{"compound": "titanium platinum nickel germanide Ti3Pt2NiGe3", "space_group": "I-4m2, no. 119", "system": "(001)-plane biaxial strain: +2.4%", "method": "DFT (r2SCAN)", "average volume per atom [Å³ per atom]": 17.1}
{"compound": "Ni3Cd3AlAs", "space_group": "Pmm2", "method": "PET-OMat-S (machine-learned potential)", "average volume per atom [Å³ per atom]": 16.2}
{"compound": "A15 Cr3Pt", "system": "Pm-3n starting configuration", "method": "revTPSS", "average volume per atom [Å³ per atom]": 12.2, "measured": "volume = 13.03 Å³/atom (diffraction)"}
{"compound": "cubic BaCl2", "space_group": "Fm-3m, no. 225", "method": "RPBE", "average volume per atom [Å³ per atom]": 35.4, "measured": "volume = 32.95 Å³/atom (diffraction)"}
{"compound": "strontium tin zirconium oxide SrSnZr2O6", "space_group": "Pmm2, no. 25", "method": "MACE-MPA-0 (machine-learned potential)", "average volume per atom [Å³ per atom]": 15.0}
{"compound": "BaAg2Ga intermetallic", "space_group": "R-3m, no. 166", "method": "PET-OMat-S (machine-learned potential)", "average volume per atom [Å³ per atom]": 27.3}
{"compound": "TiTa2Nb2Ru5 intermetallic", "space_group": "P4/mmm, no. 123", "method": "DFT (PBE)", "average volume per atom [Å³ per atom]": 15.7}
{"compound": "Li2SbAsO6", "space_group": "R-3, no. 148", "system": "R-3 ordering, 0% unlike pairs", "method": "SCAN", "average volume per atom [Å³ per atom]": 10.3}
{"compound": "Ru3Ir intermetallic", "space_group": "P-3m1, no. 164", "system": "(11-20)-plane biaxial strain: +2%", "method": "DFT (PBEsol)", "average volume per atom [Å³ per atom]": 13.9}
{"compound": "rock-salt HfC", "space_group": "Fm-3m, no. 225", "system": "(110)-plane biaxial strain: +0.5%", "method": "DFT (PBEsol)", "average volume per atom [Å³ per atom]": 12.3}
{"compound": "Ti4Al2CN", "space_group": "P-3m1, no. 164", "method": "DFT (PBE)", "average volume per atom [Å³ per atom]": 13.6}
{"compound": "manganite (HMnO2)", "system": "at p = 16 GPa", "method": "PBE+U", "average volume per atom [Å³ per atom]": 7.8, "measured": "HMnO2 (P21/c) at ambient pressure: volume = 8.45 Å³/atom (diffraction)"}
{"compound": "lithium tantalum oxide Li5TaO5", "space_group": "C2/m, no. 12", "method": "SevenNet-l3i5 (machine-learned potential)", "average volume per atom [Å³ per atom]": 10.0}
{"compound": "GeSi4C4Sn", "space_group": "Imm2, no. 44", "system": "(001)-plane biaxial strain: +1.5%", "method": "PET-OMat-S (machine-learned potential)", "average volume per atom [Å³ per atom]": 13.5}
{"compound": "indium gallium selenide InGaSe3", "space_group": "P63/mmc, no. 194", "method": "PBE+D3", "average volume per atom [Å³ per atom]": 25.4}
{"compound": "Be12Ta intermetallic", "space_group": "I4/mmm, no. 139", "method": "PET-OMat-S (machine-learned potential)", "average volume per atom [Å³ per atom]": 8.6}
{"compound": "TaNbC", "space_group": "P3m1", "system": "P3m1 order with 50% unlike pairs", "method": "DFT (r2SCAN)", "average volume per atom [Å³ per atom]": 14.0}
{"compound": "half-Heusler TiPtGe", "system": "(001)-plane biaxial strain: -0.8%", "method": "PET-MAD-S 1.6+D3(BJ) (machine-learned potential)", "average volume per atom [Å³ per atom]": 17.2}
{"compound": "tungsten titanium carbide WTi3C4", "space_group": "R-3m, no. 166", "method": "GFN1-xTB (tight binding)", "average volume per atom [Å³ per atom]": 9.6}
{"compound": "cubic double perovskite Ba2YNbO6", "method": "DFT-LDA", "average volume per atom [Å³ per atom]": 14.5, "measured": "volume = 14.99 Å³/atom (diffraction)"}
{"compound": "SbGa2P3", "space_group": "I-4m2, no. 119", "method": "DFT (r2SCAN)", "average volume per atom [Å³ per atom]": 23.4}
{"compound": "SiSn", "space_group": "Pm-3m, no. 221", "method": "DFT (PBE)", "average volume per atom [Å³ per atom]": 21.5}
{"compound": "TiNiAl2", "space_group": "Pmc21", "system": "+2% biaxial strain in the (100) plane", "method": "DFT (PBE)", "average volume per atom [Å³ per atom]": 14.9}
{"compound": "WMoSSe3", "space_group": "P3m1, no. 156", "system": "(0001)-plane biaxial strain: -2%", "method": "CHGNet 0.3.0+D3(BJ) (machine-learned potential)", "average volume per atom [Å³ per atom]": 18.8}
{"compound": "SnSi3", "space_group": "R3m", "method": "DFT (r2SCAN)", "average volume per atom [Å³ per atom]": 23.5}
{"compound": "InGa3As3Sb", "space_group": "Cm, no. 8", "system": "uniaxial [001] strain of +4.5%", "method": "DFT (PBEsol)", "average volume per atom [Å³ per atom]": 26.2}
{"compound": "manganese aluminum carbide Mn3AlC", "space_group": "Pm-3m, no. 221", "system": "at p = 10 GPa", "method": "DFT-LDA", "average volume per atom [Å³ per atom]": 10.0}
{"compound": "hafnium vanadium oxide HfVO4", "space_group": "Pmmn, no. 59", "system": "at p = 8 GPa", "method": "LDA+U", "average volume per atom [Å³ per atom]": 9.4}
{"compound": "SiGe", "space_group": "P3m1, no. 156", "system": "(0001)-plane biaxial strain: +1%", "method": "Tersoff (force field)", "average volume per atom [Å³ per atom]": 21.6}
{"compound": "zirconium oxide Zr3O", "space_group": "P6322, no. 182", "system": "uniaxial [11-20] strain of -1.5%", "method": "DFT (PBEsol)", "average volume per atom [Å³ per atom]": 17.4, "measured": "unstrained Zr3O (R-3c): volume = 17.83 Å³/atom (diffraction)"}
{"compound": "tantalum niobium carbide Ta4NbC5", "space_group": "R-3m, no. 166", "system": "(0001)-plane biaxial strain: +1%", "method": "DFT-LDA", "average volume per atom [Å³ per atom]": 11.0}
{"compound": "hexagonal LaCl3", "space_group": "P63/m, no. 176", "system": "at p = 2 GPa", "method": "DFT (PBEsol)", "average volume per atom [Å³ per atom]": 24.5}